First-principles data

Crystal	Space group	Case	observed	Method	Remark	Result
MgSc2ZrO6	P2_1/c	-	-	GGA-PBEsol	doubtful	mean electron mass 1.87 electron masses
Ba4As3	I-43d	-	-	r²SCAN	doubtful	density of states within about 0.4 eV of the Fermi level 0.675 states/eV per atom
Zn2Ge2C3	R3m	-	-	SevenNet-l3i5 (machine-learned potential)	-	lowest optical phonon at the zone centre (negative if imaginary) 65.89 cm⁻¹
Ni2Ge	P6_3/mmc	external pressure of 20 GPa	-	GGA-PBE	-	density of states within about 0.2 eV of the Fermi level 0.559 states/eV per atom
KSrNbSbO6	F-43m	-	-	r²SCAN	-	density 5.312 g/cm³; mean distance to the nearest neighbour 2.179 Å; lattice constant a 8.178 Å; mean distance from the Sb site to its 6 nearest neighbours 2.103 Å
Nb4C3Si MAX phase	-	-3% strain applied along the [0001] axis	-	r²SCAN+rVV10	-	calculated band gap 0.0 eV
Mo3WSe8	Imm2	(010) biaxial strain, ε = +2.4%	-	PBE+D3(BJ)	-	lattice constant a 3.358 Å; lattice constant b 25.24 Å; lattice constant c 5.816 Å; density 7.435 g/cm³; mean distance to the nearest neighbour 2.545 Å; shortest distance from Se to its first shell of neighbours 2.543 Å
NiFe	P2/m	-	NiFe (P4/mmm): volume 11.49 Å³/atom (diffraction)	GGA-PBE	-	volume 11 Å³ per atom
Mn2CO	P-6m2	-	-	PBEsol+U	-	calculated band gap 0.0 eV
NbW2Mo3	C2/m	+1.6% (010) biaxial strain, out-of-plane dimension fixed	-	PET-MAD-S 1.6 (machine-learned potential)	-	energy relative to the unstrained cell 11.14 meV/atom; mean in-plane stress, positive in tension 6.704 GPa
Ba3SnO4	-	two-dimensional structure	-	SCAN	-	calculated band gap 0.9 eV
AlGeSiO6	P2	on the lattice of GaGeSiO6	-	DFT-LDA	-	density of states within about 0.2 eV of the Fermi level 0.760 states/eV per atom
PbSnS2	R-3m	(11-20) biaxial strain, ε = +1.5%	-	WC	-	energy relative to the unstrained cell 3.477 meV/atom; mean in-plane stress, positive in tension 1.608 GPa
Al2AsSbO8	P222	on the lattice of Al2AsPO8	-	PBE+D3	-	hole mass (harmonic mean over directions) 3.699 m_e
Ta2O5	Cmmm	(001) biaxial strain, ε = +0.5%	unstrained Ta2O5 (phase not stated): electronic permittivity 4.8, refractive index 2.24 (single crystal, at 514.5 nm)	GGA-PBEsol	-	lowest optical phonon at the zone centre (negative if imaginary) 27.33 cm⁻¹; mean electronic relative permittivity 5.516; long-wavelength refractive index (mean over directions) 2.349
CdHgSeTe	P3m1	-	-	GGA-PBE	-	lowest optical phonon at the zone centre (negative if imaginary) 24.23 cm⁻¹
ScInAl2N4	I-4	-2.4% strain applied along the [001] axis	-	GGA-PBE	-	calculated smallest direct gap 2.943 eV
orthorhombic ZnGeN2	-	-1.5% (100) biaxial strain, out-of-plane dimension fixed	-	PET-OMat-S (machine-learned potential)	-	energy relative to the unstrained cell 6.691 meV/atom; mean in-plane stress, positive in tension -6.278 GPa
GaAlO3	R32	+2.4% strain applied along the [0001] axis	-	GGA-PBE	-	volume 10 Å³ per atom
Al4P3N	P-43m	-	-	r²SCAN	-	elastic constant C44 81.15 GPa; Poisson's ratio (Hill average) 0.257; Vickers hardness (empirical estimate) 9.545 GPa; longitudinal speed of sound in a polycrystal 8.678 km/s; transverse speed of sound in a polycrystal 4.962 km/s; elastic Debye temperature 633.8 K
Ge4SSe2Te	Pm	-2% biaxial strain in the (001) plane	-	rev-vdW-DF2	doubtful: the gap is so narrow that the bands may be inverted	hole mass (harmonic mean over directions) 0.395 m_e
MoSSe	P-3m1	-	-	PBE+D3(BJ)	-	shear modulus (Hill average) 42.63 GPa; Young's modulus (Hill average) 102.8 GPa; elastic constant C11 206.9 GPa; elastic constant C12 46.95 GPa; elastic constant C13 11.94 GPa
Cd2SSe	P3m1	+1.5% strain applied along the [0001] axis	-	HSE	-	calculated smallest direct gap 1.737 eV
W3GeSi5	Imm2	+0.8% biaxial strain in the (001) plane	-	GGA-PBE	doubtful	density of states within about 0.2 eV of the Fermi level 0.106 states/eV per atom
MoSiC2	P3m1	(10-10) biaxial strain, ε = +2%	-	r²SCAN	-	lowest optical phonon at the zone centre (negative if imaginary) 166.5 cm⁻¹
Al2SeS	Pmn2_1	+1% strain along [001], no Poisson relaxation	-	GGA-PBE	-	calculated band gap 1.7 eV
Ti3GeO8	Cmmm	-	-	rigid-ion Morse (force field)	-	volume 10 Å³ per atom
Nb2CrSe4	C2/m	-1% strain applied along the [100] axis	-	GGA-PBEsol	doubtful	density of states within about 0.2 eV of the Fermi level 0.870 states/eV per atom; energy relative to the unstrained cell 0.947 meV/atom; uniaxial stress, positive in tension -1.605 GPa
AlCu	R-3m	+0.5% strain applied along the [0001] axis	unstrained AlCu (C2/m): volume 14.03 Å³/atom (diffraction)	EAM (force field)	-	volume 13 Å³ per atom
In2SeS	R3m	-	-	PET-OMAD-S+D3(BJ) (machine-learned potential)	-	volume 26 Å³ per atom
CdHgZnS3	P3m1	-	-	PET-MAD-S 1.6 (machine-learned potential)	-	energy of formation -0.7 eV per atom
BaPbTi2O6	Pmm2	(010) biaxial strain, ε = -0.8%	-	GGA-PBEsol	-	lattice constant a 3.903 Å; lattice constant b 7.899 Å; lattice constant c 4.057 Å; density 7.120 g/cm³; mean distance to the nearest neighbour 2.045 Å; shortest distance from Pb to its first shell of neighbours 2.522 Å